Computed values

## tetragonal TaCuAl in No. 129
PET-OMat-S (machine-learned potential) results
compression modulus: 133 GPa

## Ba2RuCdO6 in C2/m
HSE06 results
remark: doubtful: the cell isn't fully relaxed
largest atomic spin magnetic moment: 1.171 μ_B

## tetragonal Y3Co2Ga in No. 123, biaxial ε∥ = -2.25%, (001) plane
HLE17 results
theoretical bandgap energy: 0.00 eV

## tetragonal TiW2Sb in No. 131
LDA (VWN) results
electronic density of states near the Fermi level (within about 0.2 eV): 0.529 states/eV per atom

## cubic V6NiPt in No. 200
MS1 results
electronic density of states near the Fermi level (within about 0.2 eV): 1.265 states/eV per atom

## orthorhombic TaVAl in No. 74
PBEsol results
volume: 15.1 A^3/atom

## Ga3AlPN3 in Pm, -0.8% uniaxial strain along [100]
HISS results
volume: 12.8 A^3/atom

## trigonal Sc2Zr3N4 in No. 164
HSE06 results
theoretical bandgap energy: 0.00 eV

## tetragonal AgIn2SbS2 in No. 119
PET-MAD-S 1.6 (machine-learned potential) results
remark: without LO-TO splitting
maximum zone-center phonon frequency (no LO-TO splitting): 267 cm^-1

## cubic LiCu2Si in No. 225
r2SCAN results
volume: 11.6 A^3/atom
experiment: volume = 12.04 Å³/atom (diffraction)

## Al3Ni2 in Immm, +1% biaxial strain in the (100) plane
PET-MAD-S 1.6 (machine-learned potential) results
lowest zone-center optical phonon frequency (negative if imaginary): 90.77 cm^-1

## SrCaNCl in R3m
PET-MAD-S 1.6 (machine-learned potential) results
lowest zone-center optical phonon frequency (negative if imaginary): 122.4 cm^-1

## tetragonal ZrGaAl2 in No. 139
r2SCAN results
heat of formation: -0.53 eV atom⁻¹

## orthorhombic HfSeH2 in No. 31, -1% axial strain in the [100] direction
HSE06 results
theoretical lowest direct bandgap: 0.859 eV
energy relative to the unstrained structure: 0.911 meV atom⁻¹
σ (uniaxial, tension positive): -2.356 GPa

## tetragonal PbCdSn2Sb4 in No. 82
rev-vdW-DF2 results
electronic density of states near the Fermi level (within about 0.2 eV): 0.407 states/eV per atom

## InClBr2 in P1
r2SCAN+D3(BJ) results
heat of formation: -1.30 eV atom⁻¹